Simulation summary

trigonal Zn2HgCd3Se6 in P3m1, trigonal | PBE | lattice constant a: 4.270 Å | cell parameter along the c axis: 21.14 Å | calculated density: 5.684 g/cc | average distance from each atom to its closest neighbor: 2.587 Å
tetragonal RuZrSr2O6 in P4/mmm, tetragonal, pressure: 2 GPa | PBE | lattice constant a: 4.064 Å | cell parameter along the c axis: 8.102 Å | calculated density: 5.752 g/cc | average distance from each atom to its closest neighbor: 2.168 Å
orthorhombic ZrHf2O6 in Immm, orthorhombic | PBEsol | lattice constant a: 3.571 Å | lattice constant b: 5.050 Å | cell parameter along the c axis: 10.71 Å | calculated density: 9.353 g/cc | average distance from each atom to its closest neighbor: 2.184 Å
Er3Ho9Mn2Bi4 in Pm | PBE | lattice constant a: 8.273 Å | lattice constant b: 4.257 Å | cell parameter along the c axis: 14.32 Å | cell angle beta (conventional cell): 90.00 deg
trigonal Pd5Co9 in P3m1, trigonal | PBEsol | lattice constant a: 2.602 Å | cell parameter along the c axis: 28.87 Å | calculated density: 10.42 g/cc | average distance from each atom to its closest neighbor: 2.490 Å
trigonal GaInSb2 in P3m1, trigonal, -3% strain applied along the [11-20] axis | PBEsol | lattice constant a: 4.455 Å | cell parameter along the c axis: 7.388 Å | calculated density: 5.715 g/cc | average distance from each atom to its closest neighbor: 2.685 Å | shortest Sb nearest-neighbour distance: 2.653 Å | longest Sb bond length in the first coordination shell: 2.818 Å
WMoTe4 in Pm, -3% biaxial strain in the (001) plane | PBE+D3(BJ) | lattice constant a: 6.114 Å | lattice constant b: 3.377 Å | cell parameter along the c axis: 14.03 Å | calculated density: 9.086 g/cc | average distance from each atom to its closest neighbor: 2.726 Å | shortest Mo nearest-neighbour distance: 2.693 Å
tetragonal GaLiCs2Cl6 in P4/mmm, tetragonal | PBEsol | lattice constant a: 4.998 Å | cell parameter along the c axis: 10.39 Å | calculated density: 3.553 g/cc | average distance from each atom to its closest neighbor: 2.604 Å
hexagonal TaCsS3 in P63mc, hexagonal, under biaxial strain of -2% in the (0001) plane | r²SCAN | lattice constant a: 7.268 Å | cell parameter along the c axis: 6.053 Å | calculated density: 4.918 g/cc | average distance from each atom to its closest neighbor: 2.577 Å | shortest Cs nearest-neighbour distance: 3.637 Å | longest Cs bond length in the first coordination shell: 3.766 Å
AgLi2CuS2 in P-6m2 | PBEsol | lattice constant a: 4.057 Å | cell parameter along the c axis: 6.572 Å | calculated density: 4.421 g/cc | average distance from each atom to its closest neighbor: 2.511 Å
GeCN2O in P21 | PBEsol | lattice constant a: 4.968 Å | lattice constant b: 4.384 Å | cell parameter along the c axis: 5.011 Å | calculated density: 4.480 g/cc | average distance from each atom to its closest neighbor: 1.511 Å | cell angle beta (conventional cell): 119.1 deg
Ge5Si in P3m1 | r²SCAN | lattice constant a: 3.982 Å | cell parameter along the c axis: 9.753 Å | calculated density: 4.851 g/cc | average distance from each atom to its closest neighbor: 2.427 Å
A15 SnTa3 | PBEsol | lattice constant a: 5.260 Å | calculated density: 15.09 g/cc | average distance from each atom to its closest neighbor: 2.708 Å [expt.: a = 5.276 Å (diffraction)]
Bi3Sb in Cm | PBE | lattice constant a: 8.418 Å | lattice constant b: 4.533 Å | cell parameter along the c axis: 7.855 Å | calculated density: 8.715 g/cc | average distance from each atom to its closest neighbor: 3.050 Å | cell angle beta (conventional cell): 107.8 deg
cubic CdSc3B in Pm-3m, cubic, pressure: 6 GPa | r²SCAN | lattice constant a: 4.600 Å | calculated density: 4.403 g/cc | average distance from each atom to its closest neighbor: 2.491 Å | average distance from the Cd site to its 12 nearest neighbors: 3.253 Å
orthorhombic Li2Si2O5 in Ccc2, orthorhombic, under biaxial strain of +2% in the (001) plane | PBEsol | lattice constant a: 5.950 Å | lattice constant b: 14.98 Å | cell parameter along the c axis: 4.737 Å | calculated density: 2.360 g/cc | average distance from each atom to its closest neighbor: 1.698 Å | shortest Si nearest-neighbour distance: 1.599 Å [expt.: Li2Si2O5 (Ccc2): a = 5.807, b = 14.582, c = 4.773 Å (293 K, diffraction, on the paper's own axes); unstrained Li2Si2O5 (orthorhombic, Ccc2): density 2.454 g/cm³]
orthorhombic NiIrGe2 in Pmn21, orthorhombic | PBEsol | lattice constant a: 3.582 Å | lattice constant b: 5.331 Å | cell parameter along the c axis: 6.038 Å | calculated density: 11.41 g/cc | average distance from each atom to its closest neighbor: 2.404 Å | shortest Ge nearest-neighbour distance: 2.400 Å
TiMoC in I-4m2, +1% biaxial strain in the (001) plane | PBE | lattice constant a: 4.309 Å | cell parameter along the c axis: 8.495 Å | calculated density: 6.560 g/cc | average distance from each atom to its closest neighbor: 2.038 Å | shortest Mo nearest-neighbour distance: 1.993 Å | longest Mo bond length in the first coordination shell: 2.159 Å
orthorhombic SnMnCaO4 in Imma, orthorhombic, +2% strain applied along the [100] axis | PBE | lattice constant a: 6.588 Å | lattice constant b: 6.515 Å | cell parameter along the c axis: 9.243 Å | calculated density: 4.650 g/cc | average distance from each atom to its closest neighbor: 2.140 Å | shortest Mn nearest-neighbour distance: 2.198 Å
monoclinic GaInP2 in Cm, monoclinic | PBE | lattice constant a: 15.03 Å | lattice constant b: 4.039 Å | cell parameter along the c axis: 9.680 Å | calculated density: 4.342 g/cc | average distance from each atom to its closest neighbor: 2.435 Å | cell angle beta (conventional cell): 105.7 deg
trigonal MgPbSSe in P3m1, trigonal, pressure: 2 GPa | PBE | lattice constant a: 4.212 Å | cell parameter along the c axis: 23.08 Å | calculated density: 4.812 g/cc | average distance from each atom to its closest neighbor: 2.602 Å | average distance from the Mg site to its 4 nearest neighbors: 2.546 Å
Ti3CoNi4Si4 in Pm | PBEsol | lattice constant a: 5.906 Å | lattice constant b: 3.602 Å | cell parameter along the c axis: 6.948 Å | calculated density: 6.181 g/cc | average distance from each atom to its closest neighbor: 2.333 Å | cell angle beta (conventional cell): 92.38 deg
hcp La in P63/mmc, -2.4% uniaxial strain along [11-20] | PBEsol | lattice constant a: 3.636 Å | cell parameter along the c axis: 6.020 Å | calculated density: 6.775 g/cc | mean ε_trans: 0.594 % [expt.: unstrained La (α-La type, P63/mmc): density 6.15 g/cm³ (298 K)]
orthorhombic TiHf3B4 in Cmmm, orthorhombic, pressure: 12 GPa | PBEsol | lattice constant a: 6.546 Å | lattice constant b: 9.270 Å | cell parameter along the c axis: 3.287 Å | calculated density: 10.43 g/cc | average distance from each atom to its closest neighbor: 2.284 Å | shortest Hf nearest-neighbour distance: 2.319 Å